NaMgScI₆ in P312, trigonal by DD-r2SCANH => calculated band gap 4.2 eV
L21 Co₂FeSi, +3.6% shear strain between [001] and [110] by PBEsol+DMFT => calculated band gap 0.0 eV
ordered In₀.₈Al₀.₂P₀.₆Sb₀.₄ in Imm2, orthorhombic by HSE06 hybrid DFT => calculated band gap 0.7 eV
YAlCO in R-3m, rhombohedral by M11 => calculated band gap 6.2 eV
SnSiGeO6 in P1, +2.4% biaxial strain in the (010) plane, other dimensions held by HSE06@PBE => calculated band gap 4.8 eV
ordered SnTe₀.₂₅S₁.₇₅ in P3m1, trigonal by HSE06+D3(BJ) => calculated band gap 1.5 eV
Mg6S5Se in C2/m by vdW-DF2 => calculated band gap 2.4 eV
BaYSe₂F in P4/mmm, tetragonal by CAM-B3LYP => calculated band gap 5.2 eV
NbCu₃Al₈ in C222, orthorhombic, at 12 GPa by DFT (PBEsol) => calculated band gap 0.0 eV
Zn₆STe₅ in P3m1, trigonal, -1.5% biaxial strain in the (10-10) plane by GW (G0W0 from PBEsol) => calculated band gap 1.3 eV
RuRh2CoAl4 in R-3m by HSE06 hybrid DFT => calculated band gap 0.0 eV
CaIn₂SnO₆ in R-3, rhombohedral by HSE06 hybrid DFT => calculated band gap 3.9 eV
LaBi₂O₄Cl in P4/mmm, tetragonal, +1% biaxial strain in the (001) plane by r2SCAN meta-GGA => calculated band gap 1.6 eV; vs experiment: unstrained LaBi2O4Cl (P21/c): band gap = 2.79 eV (powder, optical absorption edge)
HfMoSi₂C₄ in P3m1, trigonal by DFT (PBEsol) => calculated band gap 0.0 eV
Sc3AlTe6 in R-3 by HSEsol => calculated band gap 0.7 eV
Zr₃CrAl₂C₂ in P3m1, trigonal by HSE06 hybrid DFT => calculated band gap 0.0 eV
PbSn₂Mg₂Te₅ in I4mm, tetragonal by HSE06 hybrid DFT => calculated band gap 0.7 eV
alpha-AgGaO₂, +1.6% uniaxial strain along [0001], other dimensions held by DFT (PBEsol) => calculated band gap 0.5 eV; vs experiment: unstrained AgGaO2 (α, delafossite, R-3m): band gap = 2.38 eV
Ti₃Ru₄ in I4/mmm, tetragonal, on the lattice of Ti3Cu4 by AM05 => calculated band gap 0.0 eV
La₃TaS₇ in Cmcm, orthorhombic, +3% biaxial strain in the (001) plane, other dimensions held by M06-2X => calculated band gap 4.4 eV
MnFePt4Ga2 in P4/mmm by HSE06 hybrid DFT => calculated band gap 0.0 eV
Pb₂Zr₃O₈ in C2/m, monoclinic by HSE06 hybrid DFT => calculated band gap 4.4 eV
ScCu₅ in F-43m, cubic by HSE06 hybrid DFT => calculated band gap 0.0 eV
TiCoGe in P-62m, hexagonal, at 10 GPa by MS1 => calculated band gap 0.0 eV